First-principles data

At the r2SCAN meta-GGA level, triclinic Cu3MnO5 [No. 2] shows a maximum on-site magnetic moment of 2.65 Bohr magnetons, a magnetization of 0.00 T, an abs(P(E_F)) of 100 % and an energy advantage of parallel spin alignment over the best alternative arrangement of -34 meV per magnetic atom. According to r2SCAN meta-GGA, orthorhombic CsPdRuF6 [No. 74] has a heat of formation of -2.04 eV per atom. At the r2SCAN meta-GGA level, Sc6Rh8Pt8Si7 [Fm-3m] shows a heat of formation of -1.10 eV per atom. According to HSE06+D3, kieserite (MgSO4·H2O) has a volume of 9.7 Å³ per atom. Measurements on MgSO4·H2O (C2/c) find a volume of 9.89 Å³/atom (diffraction). At the r2SCAN meta-GGA level, orthorhombic YNiSi3 [No. 65] shows a heat of formation of -0.71 eV per atom. According to r2SCAN meta-GGA, orthorhombic CaScNi3Si4 [No. 38] has a volume of 14.9 Å³ per atom. According to r2SCAN meta-GGA, Ti3N4 [C2/m] has a D_calc of 4.43 g cm⁻³. According to r2SCAN meta-GGA, rhombohedral Lu2Co15Cd2 [No. 166] has a maximum on-site magnetic moment of 1.88 Bohr magnetons, a magnetization of 1.13 T, an abs(P(E_F)) of 54 % and an energy advantage of parallel spin alignment over the best alternative arrangement of 117 meV per magnetic atom. According to r²SCAN+rVV10, triclinic YWO4Br [No. 2] has a heat of formation of -2.76 eV per atom. At the r2SCAN meta-GGA level, monoclinic BaCoMnOSe2 [No. 11] shows a volume of 23.1 Å³ per atom. According to r2SCAN meta-GGA, monoclinic Na2CrMoS4 [No. 13] has a net magnetization of 0.00 μB per atom. At the r²SCAN+rVV10 level, tetragonal Mn2MoO6 [No. 136] shows a D_calc of 5.38 g cm⁻³ and a cohesive energy of the solid of 5.46 eV per atom. According to r2SCAN meta-GGA, tetragonal Mn2Ni2BiAs [No. 122] has a D_calc of 8.52 g cm⁻³, a decomposition energy ΔE_d (compound minus competing phases) of 79 meV atom⁻¹, a cohesive energy of the solid of 3.71 eV per atom and an electronic density of states at the Fermi level N(E_F) of 0.32 per eV per atom. At the r²SCAN+U+rVV10 level, tetragonal K2NiCl5 [No. 123] shows a calculated E_gap of 0.39 eV. According to HSE06 hybrid DFT, hexagonal PbThCl3F3 [No. 174] has a calculated minimum direct energy gap of 5.56 eV, a D_calc of 5.78 g cm⁻³ and a decomposition energy ΔE_d (compound minus competing phases) of 74 meV atom⁻¹. At the r2SCAN meta-GGA level, NaFeF4 [P-3] shows a maximum on-site magnetic moment of 4.01 Bohr magnetons, a magnetization of 0.00 T and an energy advantage of parallel spin alignment over the best alternative arrangement of -114.2 meV per magnetic atom. At the r2SCAN meta-GGA level, tetragonal V4TcAs4 [No. 87] shows a D_calc of 7.15 g cm⁻³, a decomposition energy ΔE_d (compound minus competing phases) of 35 meV atom⁻¹, a cohesive energy of the solid of 4.60 eV per atom and an electronic density of states at the Fermi level N(E_F) of 0.69 per eV per atom. According to HSE06 hybrid DFT, MgH2 [Pa-3] has a calculated minimum direct energy gap of 4.33 eV, a D_calc of 1.59 g cm⁻³ and a decomposition energy ΔE_d (compound minus competing phases) of 32 meV atom⁻¹. When MgH2 (P42/mnm) is measured, the density is 1.45 g/cm³. At the r²SCAN+U level, triclinic Mg3FeO4 [No. 2] shows a maximum on-site magnetic moment of 3.43 Bohr magnetons, a magnetization of 0.00 T and an energy advantage of parallel spin alignment over the best alternative arrangement of -10.9 meV per magnetic atom. At the r²SCAN+U level, orthorhombic FeTaV2O8 [No. 71] shows a D_calc of 6.16 g cm⁻³. At the DFT (PBE) level, tetragonal Li2EuSiS4 [No. 121] shows a maximum on-site magnetic moment of 6.85 Bohr magnetons, a magnetization of 0.50 T and an energy advantage of parallel spin alignment over the best alternative arrangement of 0.9 meV per magnetic atom. At the r²SCAN+rVV10 level, monoclinic Sc3CNF2 [No. 11] shows a heat of formation of -2.58 eV per atom. According to r2SCAN meta-GGA, orthorhombic TaTc2Si [No. 63] has a heat of formation of -0.52 eV per atom. According to HSE06 hybrid DFT, CaSm2BeO5 [Pmc21] (remark: 4f moments left out) has a net magnetization of 0.00 μB per atom.